[r²SCAN] AlIn₄NSb₄ (R3m): formation energy = -0.1 eV per atom
[TASK] VTa₃C₄ (Pm3̄m), -0.8% strain applied along the [001] axis: theoretical band gap = 0.0 eV
[r²SCAN] Tl₂SeCl₄Br₂ (I4/mmm): volume = 29 Å³ per atom
[PET-OMAD-S (machine-learned potential)] Ga₇N₂As₃Sb₂ (R3m), under 0.5 GPa pressure: volume = 21 Å³ per atom
[rVV10] PdNb2Se6 (C2/m), -0.5% biaxial strain in the (100) plane: density of states within about 0.2 eV of the Fermi level = 0.201 states/eV per atom, energy relative to the unstrained cell = 0.361 meV/atom, mean in-plane stress, positive in tension = -0.480 GPa
[r²SCAN] Sn₂Ni₃Co₃ (R3m): net magnetic moment = 0.7 μB per atom
[PET-OMat-S+D3(BJ) (machine-learned potential)] Mg2In2S3Te2 (P-3m1): formation energy = -0.8 eV per atom
[LDA] nickel(II) antimonate (Cmmm): net magnetic moment = 0.2 μB per atom
[PET-OMat-S (machine-learned potential)] TiYF₆ (Fm3̄m), +0.5% (110) biaxial strain: volume = 18 Å³ per atom
[PET-OMat-S (machine-learned potential)] MoCrHf₂N₂ (Amm2) (remark: without LO-TO splitting): highest zone-center phonon frequency = 590 cm⁻¹
[GGA-PBEsol] D019 Fe₃Ge, uudd state: net magnetic moment = 0.0 μB per atom [experimental value: Fe3Ge (P63/mmc): net moment = 1.64 μB/atom (give or take 0.09, at 5 K, by vibrating-sample magnetometry, on a polycrystal)]
[GGA-PBEsol] Ag₃Mg (Pmmn): density of states within about 0.2 eV of the Fermi level = 0.267 states/eV per atom
[SCAN+rVV10] diindium trioxide (C2/m), under 10 GPa pressure: hole mass (harmonic mean over directions) = 1.190 m_e
[PET-OMat-S (machine-learned potential)] CuOsC₅N₆O (I4mm): lowest optical phonon at the zone centre (negative if imaginary) = 35.75 cm⁻¹
[LDA] Al₅Hf₃ (Pmmm): density of states within about 0.2 eV of the Fermi level = 0.493 states/eV per atom
[r²SCAN] Pd₃Fe (I4/mmm): bulk modulus = 184 GPa [experimental value: Pd3Fe (atomically ordered cubic (Cu3Au type), Pm-3m): bulk modulus = 188 GPa (single crystal, high-pressure single-crystal neutron diffraction)]